Calculations on TaW2Mo2C5 (P-6m2) (P-6m2 ordered phase, 7% dissimilar pairs) with DFT (PBEsol) yield an atomic volume of 10.4 A^3/atom.
Calculations on ordered In0.25Ga0.75As0.5Sb0.5 (P3m1) (+2.4% biaxial strain parallel to (0001)) with DFT (PBE) yield an out-of-plane strain ε_⊥ for the (0001) orientation of -0.902 %.
Calculations on ordered Ta0.5Nb0.5C (P4/mmm) with DFT (PBEsol) yield a D(E) averaged from about 0.2 eV below to about 0.2 eV above E_F of 0.335 states/eV per atom, an avg. Fermi velocity v_F of 8.674 10⁵ m/s, a Hill-averaged shear modulus G_H of 242.7 GPa, a Hill-averaged Young's modulus of 586.1 GPa, an elastic stiffness constant C11 of 638.2 GPa and an elastic stiffness constant C12 of 249.8 GPa.
With GFN1-xTB (tight binding), we obtain for ordered W0.5Mo0.5Se2 (P-6m2) (remark: doubtful: it relaxed to a cell whose proportions differ from the given one's by over 8%; without LO-TO splitting) a top zone-centre optical mode of 305 cm⁻¹.
Calculations on Sr3ZrTiO7 (I4mm) with DFT (PBEsol) yield a computed band-gap energy of 1.83 eV.
Calculations on IrSi (P213) with DFT (PBEsol) yield an atomic volume of 13.2 A^3/atom. In the lab, IrSi (Pnma) shows a volume of 13.99 Å³/atom (diffraction).
With DFT (PBEsol), we obtain for Rb2CdSe2O6 (R-3m) a length of lattice vector a of 5.754 angstrom, a lattice parameter c of 19.64 angstrom, a density of 4.754 g/cm^3 and an average nearest-neighbour interatomic distance of 1.997 angstrom. Experimentally, it has a = 5.75, c = 19.669 Å (298 K, diffraction).
Calculations on NaCl-type ZrS with WC (remark: doubtful) yield a D(E) averaged from about 0.2 eV below to about 0.2 eV above E_F of 0.677 states/eV per atom.